DFT results

compound, symmetry, case, method, remark, result, measured
MnNi, "Amm2, no. 38", at p = 15 GPa, SevenNet-l3i5 (machine-learned potential), -, volume 10.2 Å³ per atom, MnNi (P4/mmm) at ambient pressure: volume = 11.89 Å³/atom (diffraction)
TiSn2Se6, C2/m, -1.5% uniaxial strain along [010], r2SCAN+rVV10, -, "density of states within about 0.2 eV of the Fermi level 0.129 states/eV per atom; energy relative to the unstrained cell 1.976 meV/atom; uniaxial stress, positive in tension -1.560 GPa", -
NbO₈TiW₂, "Cmm2, no. 35", -, LAK, doubtful: it includes the strain energy of another functional's geometry, energy of formation -2.59 eV per atom, -
SnGe2O6, C2, -, PBE+SOC, -, computed smallest direct gap 2.735 eV, -
CdPb₂SeTe₂, "I4mm, no. 107", (001)-plane biaxial strain: +3%, PW91, doubtful, density of states within about 0.2 eV of the Fermi level 0.047 states/eV per atom, -
chalcopyrite copper gallium sulfide, -, -, PBEsol0, -, computed smallest direct gap 2.735 eV, band gap = 2.33 eV
HfO₈Sn₃, "R-3m, no. 166", -, DFT (PBEsol), -, volume 10.9 Å³ per atom, -
CaGa₂, "P6/mmm, no. 191", -, DFT (PBEsol), -, volume 21.4 Å³ per atom, -